Task: estimate the PET-OMat-S (machine-learned potential) result for the (1 1 0) surface plane of fluorite-type AuGa2 (film thickness 4.4 Å).
Answer: surface formation energy 0.6 J/m²

Task: estimate the GGA-PBE result for the (1 1 0) surface plane of indium pyrosilicate (No. 12) (film thickness 5.2 Å).
Answer: electron affinity (EA) 5.1 eV

Task: estimate the GGA-PBEsol result for the (11-20) surface plane of ordered AlP0.5As0.5 (No. 160) (film thickness 7.9 Å).
Answer: VBM depth below vacuum 5.6 eV

Task: estimate the GGA-PBEsol result for a (11-20)-cut slab of AlBN2 (around 7 Å thick, {110} surface in the parent cubic setting).
Answer: VBM depth below vacuum 4.9 eV

Task: estimate the HSE06 hybrid DFT result for the (1 0 0) surface plane of orthorhombic perovskite barium zirconium trisulfide (film thickness 10.8 Å).
Answer: calculated band gap 1.8 eV
In the lab, bulk BaZrS3 (orthorhombic perovskite, Pnma) shows a band gap of 1.96 eV (single crystal, 80 K, photoluminescence).

Q: What does r2SCAN meta-GGA give for a neutral Pd vacancy in PtPdGeSi (No. 26) (supercell of 32 atoms)?
A: The mean radial displacement of the defect's first coordination shell (positive outward) is -0.089 Å and the largest host-atom relaxation distance is 0.251 Å.

Q: What does PET-OMat-S (machine-learned potential) give for a neutral Al vacancy (next to 1 Ag and 11 Al) in AgAl6 intermetallic (No. 12) (28-site supercell, μ_Al at the Al-rich limit)?
A: The formation energy is 0.5 eV.

Task: estimate the GGA-PBE result for a substitutional O impurity at the N site in trigermanium tetranitride (No. 220) (1-in-16 replacement) (remark: doubtful).
Answer: substitution energy -0.7 eV